First-principles data

Within r²SCAN+rVV10, CrNiF6 (chromium nickel fluoride) (R-3, rhombohedral) is found to have an E_form of -2.61 eV per atom.
Within DFT (PBEsol), K2PdH3Cl (Amm2, orthorhombic) is found to have a V/N of 18.6 Å^3/atom.
Bi6O8Se (R-3, rhombohedral) (on the lattice of Bi6O8S) was studied in LAK (remark: doubtful), where its directional harmonic mean hole mass ⟨1/m_h*⟩⁻¹ equals 1.995 m_e.
Within HSE06 hybrid DFT, BaMg2P2O8 (P-3, trigonal) (-3% biaxial strain in the (0001) plane, other dimensions held) is found to have a m_e* of 0.53 m_e.
Within DFT (PBEsol), Ti2MoGe6 (C222) (-1% biaxial strain in the (001) plane) is found to have a mean density of states in a window of roughly ±0.2 eV centred on E_F of 0.331 states/eV per atom, a strain energy per atom of 3.257 meV atom⁻¹ and an avg. in-plane stress (+ = tension) of -3.544 GPa.
Within SevenNet-l3i5 (machine-learned potential), NaAlSiO4 (I-4, tetragonal) (I-4 order with 33% unlike pairs) is found to have a V/N of 14.0 Å^3/atom. When NaAlSiO4 (P32) is measured, the volume is 13.44 Å³/atom (300 K, diffraction).
the Ta-Zn compound TaZn7 (Fm-3m, cubic) (+1.5% uniaxial strain along [111]) was studied in optB88-vdW, where its calculated band gap equals 0.00 eV.
Within DFT (PBEsol), Au4CuGa (Cmmm) is found to have an incompressibility of 159 GPa.
the Ga-Au-Sn compound Ga2Au2Sn (P3m1, trigonal) was studied in DFT (PBEsol), where its mean density of states in a window of roughly ±0.2 eV centred on E_F equals 0.405 states/eV per atom.
Within DFT-LDA, C6H6F8O6 (C2/c, monoclinic) (at 2 GPa) is found to have a V/N of 8.6 Å^3/atom. In experiments on C6H6F8O6 (C2/c) at ambient pressure, the volume is 11.06 Å³/atom (293 K, diffraction).
the Sc-Pt-Ga compound Sc3Pt2Ga (Immm, orthorhombic) (+1% biaxial strain in the (010) plane) was studied in vdW-DF, where its mean density of states in a window of roughly ±0.2 eV centred on E_F equals 0.549 states/eV per atom.
Within DFT (PBEsol), Ag2ZnGeSe3Te (Cm, monoclinic) is found to have a V/N of 25.5 Å^3/atom.
C14H22CuN4 (P-1, triclinic) (at 0.5 GPa) was studied in r²SCAN+D3(BJ)-ATM (remark: doubtful: the cell isn't fully relaxed), where its directional harmonic mean hole mass ⟨1/m_h*⟩⁻¹ equals 6.800 m_e and its highest spin magnetic moment among all atomic sites equals 0.614 μB.
Within DFT-LDA, CuSi (Immm) is found to have a mean density of states in a window of roughly ±0.2 eV centred on E_F of 0.250 states/eV per atom and an average v_F of 8.502 10⁵ m/s.
Ti2PSb (P63/mmc, hexagonal) (+2% uniaxial strain along [11-20]) was studied in HSE12s, where its V/N equals 17.7 Å^3/atom.
HgPbZn2S3Se (Cm, monoclinic) was studied in HSE06 hybrid DFT, where its m_e* equals 0.30 m_e.
UPt4Ag (F-43m) was studied in HSE06 hybrid DFT (remark: doubtful: the cells may be in different spin or electronic states, so their differences needn't come from the stated change), where its mean density of states in a window of roughly ±0.2 eV centred on E_F equals 0.589 states/eV per atom.
Ir2SbAsS2 (P21, monoclinic) (+2.25% shear strain between [100] and [010]) was studied in DFT (PBEsol), where its calculated band gap equals 1.13 eV.
MnZrO3 (manganese zirconium oxide) (R3c, rhombohedral) (-0.75% biaxial strain in the (0001) plane) was studied in DFT (PBEsol), where its calculated minimum direct band gap equals 1.728 eV.
Within r2SCAN meta-GGA, Cd4SnSTe2Se2 (C2/m, monoclinic) is found to have a D_calc of 6.608 g/cc, a mean nearest-neighbour distance of 2.818 Å, a unit-cell parameter a of 13.08 Å, a length of lattice vector b of 5.880 Å, a length of lattice vector c of 9.300 Å and a β (conventional cell) of 134.6 °.
Within AM05, Ga2BiSb (gallium bismuth antimonide) (P-4m2, tetragonal) (P-4m2 order with 33% unlike pairs) (remark: doubtful: it includes the strain energy of another functional's geometry) is found to have an E_form of -0.03 eV per atom.
Within DFT (PBEsol), ScRh4Al3 (R-3m) is found to have a mean density of states in a window of roughly ±0.2 eV centred on E_F of 0.263 states/eV per atom, a polycrystalline shear modulus in the Voigt-Reuss-Hill approximation of 97.51 GPa, a Hill-averaged Young's modulus of 250.7 GPa, a second-order elastic constant C11 of 326.6 GPa, a second-order elastic constant C12 of 129.3 GPa and a second-order elastic constant C13 of 128.3 GPa.
Within DFT (PBEsol), CaRh3Ge2 (calcium rhodium germanide) (P6/mmm, hexagonal) is found to have an E_form of -0.73 eV per atom.
Ru2Co4PtGeSi4 (I4mm, tetragonal) was studied in MACE-MPA-0 (machine-learned potential), where its V/N equals 12.0 Å^3/atom.
Within DFT (PBEsol), SnO2 (tin oxide) (Fd-3m, cubic) (-1.2% uniaxial strain along [110]) is found to have a V/N of 14.9 Å^3/atom. Experimentally, unstrained SnO2 (P42/mnm) has a volume of 11.97 Å³/atom (diffraction).
Within r2SCAN meta-GGA, InAl2N2As (P3m1, trigonal) (remark: doubtful) is found to have an optical reflectivity at a wavelength of 589 nm of 46.57 % and a refractive index at 589 nm of 1.647.
Within PET-MAD-S 1.6 (machine-learned potential), Cs2PdF6 (cesium palladium fluoride) (Fm-3m, cubic) (on the lattice of Fr2PdF6) is found to have a polycrystalline shear modulus in the Voigt-Reuss-Hill approximation of 17.63 GPa, a Hill-averaged Young's modulus of 39.83 GPa, a second-order elastic constant C11 of 41.64 GPa, a second-order elastic constant C12 of 6.04 GPa, a second-order elastic constant C44 of 17.52 GPa and a Poisson's ratio (Voigt–Reuss–Hill average) of 0.129.
the Ag-Ga-Sn compound Ag12Ga3Sn (P4/mmm, tetragonal) was studied in r2SCAN meta-GGA, where its E_form equals 0.03 eV per atom.
CuV2Se6 (C2/m) was studied in r²SCAN+rVV10, where its E_form equals -0.53 eV per atom.
the Ni-Au-Cu-In compound Ni2AuCuIn2 (P-6m2, hexagonal) was studied in HSE06 hybrid DFT, where its mean density of states in a window of roughly ±0.2 eV centred on E_F equals 0.373 states/eV per atom.
Within HSE06 hybrid DFT, Nb10Pb7 (P-31m) (-0.8% biaxial strain in the (0001) plane) is found to have a V/N of 20.7 Å^3/atom.
Within r2SCAN meta-GGA, the Mn-Ru-Co compound MnRu3Co (I4mm, tetragonal) (on the lattice of MnFe3Co) is found to have a mean density of states in a window of roughly ±0.2 eV centred on E_F of 0.822 states/eV per atom, a spin polarization near the Fermi level of -11.21 % and a highest spin magnetic moment among all atomic sites of 2.890 μB.